Simulation summary

As measured, AlYO3 (P63/mmc) has a volume of 12.34 Å³/atom (diffraction).
Task: estimate the SevenNet-0 (machine-learned potential) result for AlYO$_3$ (space group R-3).
Answer: V/N 12 Å3/atom

Experiment gives unstrained SiC (F-43m) a volume of 10.35 Å³/atom (diffraction).
Task: estimate the PBEsol result for zincblende SiC (biaxial ε$_∥$ = -1%, (001) plane).
Answer: V/N 10 Å3/atom

Q: What does PBE give for cubic SrF$_2$ (biaxial ε$_∥$ = +0.8%, (110) plane) (remark: doubtful)?
A: The m$_h$* (harmonic average over directions) is 2.202 m0.

Q: What does PET-MAD-S 1.6 (machine-learned potential) give for W3MoO12 (space group Pmm2) (-1.6% biaxial strain in the (001) plane) (remark: without LO-TO splitting)?
A: The highest phonon wavenumber at q = 0 (without LO–TO splitting) is 1074 cm-1.

Task: estimate the PW91 result for TiCdP$_2$ (space group R3m) (remark: doubtful: it includes the strain energy of another functional's geometry).
Answer: ΔE$_f$ -0.3 eV/atom

Q: What does PBE give for In3NPAs (space group Cm) (-0.8% uniaxial strain along [001])?
A: The maximum distance from P to its first-shell neighbors is 2.590 Å and the mean strain normal to the load axis is 0.292 %.

Q: What does LDA give for Pb$_2$Si$_4$C$_3$Ge$_3$ (space group P3m1)?
A: The ΔE$_f$ is 0.5 eV/atom.

Task: estimate the rSCAN result for a free-standing 2D crystal of SnO$_2$ (in-plane uniaxial ε = +2%, ⊥ shortest lattice translation).
Answer: CBM effective mass 0.34 m0

Task: estimate the PBEsol result for CuCaP (space group P6$_3$/mmc) (biaxial ε$_∥$ = +1.5%, (0001) plane).
Answer: V/N 18 Å3/atom

Experiment gives V2O5 (Pmmn) at ambient pressure a density of 3.36 g/cm³ (293 K).
Q: What does PBEsol give for V$_2$O$_5$ (space group Pbam) (at a pressure of 10 GPa)?
A: The unit-cell edge length a is 6.095 Å, the cell parameter along the b axis is 7.124 Å, the unit-cell edge length c is 3.319 Å, the crystal density is 4.191 g/cc, the average nearest-neighbour interatomic distance is 1.708 Å and the average of the 6 shortest interatomic distances from the V site is 1.892 Å.

Q: What does RPBE+SOC give for AlPtMo$_3$Nb$_3$ (space group R3) (uniaxial [0001] strain of -2%)?
A: The density of electronic states g(E) within roughly 0.2 eV on either side of the Fermi level is 1.133 states/eV per atom.

Task: estimate the PBE result for Fe2CoNi (space group R3m).
Answer: V/N 11 Å3/atom

Task: estimate the rev-vdW-DF2 result for PtHfSSe$_3$ (space group Pm).
Answer: ΔE$_f$ -0.9 eV/atom

Task: estimate the HSE06 result for ScGa2AlN4 (space group P3m1).
Answer: calculated minimum direct band gap 3.550 eV

Q: What does r2SCAN give for ScLaCaO$_4$ (space group I4mm)?
A: The crystal density is 4.629 g/cc, the average nearest-neighbour interatomic distance is 2.029 Å, the unit-cell edge length a is 4.196 Å and the average of the 5 shortest interatomic distances from the Ca site is 2.163 Å.

Q: What does PBEsol give for Sn2CGe (space group P63mc) (+1% biaxial strain in the (0001) plane)?
A: The density of electronic states g(E) within roughly 0.2 eV on either side of the Fermi level is 0.201 states/eV per atom, the energy relative to the unstrained structure is 1.753 meV atom⁻¹ and the average in-plane stress (σ$_{xx}$ + σ$_{yy}$)/2 (tensile > 0) is 1.377 GPa.